DFT results

crystal, space group, system, functional, remark, volume per atom [A^3/atom], measured
Fe2Co2Al7, C2/m, -, PBEsol, -, 12.9, -
ZnS (zinc sulfide), "P6₃/mmc, hexagonal", -, PET-MAD-S 1.6 (machine-learned potential), -, 19.3, "ZnS (4-layer polytype, P63mc): volume 19.81 Å³/atom (diffraction)"
SiHBr₃, "P6₃, hexagonal", at 8 GPa, vdW-DF-cx, -, 20.4, -
In4NPBi2, P3m1, at 2 GPa, PET-OMAD-S (machine-learned potential), -, 24.3, -
LaPdSn₂ intermetallic, "Pnma, orthorhombic", -, r2SCAN, -, 24.6, -
Au₈In₂SnPbSb₄, "Cmmm, orthorhombic", -, PBEsol, -, 22.8, -
Rb₂UBr₆ (rubidium uranium bromide), "Fm3̄m, cubic", +1.5% biaxial strain in the (001) plane, r2SCAN, -, 37.6, -
Li₂InICl₂, "I4̄2m, tetragonal", -, r2SCAN, -, 26.8, -
Ga₄P₃Bi, "I4̄2m, tetragonal", -, PBEsol+D3(BJ), -, 22.3, -
Pb2CdS2Se, Immm, -, PET-MAD-S 1.6 (machine-learned potential), -, 25.3, -
SiSb₄Se₇, "P3̄m1, trigonal", -, rev-vdW-DF2, -, 25.9, -
TiCu3, Pm-3m, -, LDA, doubtful, 12.4, -
CdS₂O₇, "P1̄, triclinic", -, PBEsol, -, 15.7, -
cubic perovskite AlBiO₃, -, -, r2SCAN, -, 10.6, -
Sc₄SbTe₃S, "Cm, monoclinic", -, r2SCAN, -, 26.1, -
ZrTl₆ intermetallic, "Fm3̄m, cubic", -, HSE06, -, 28.2, -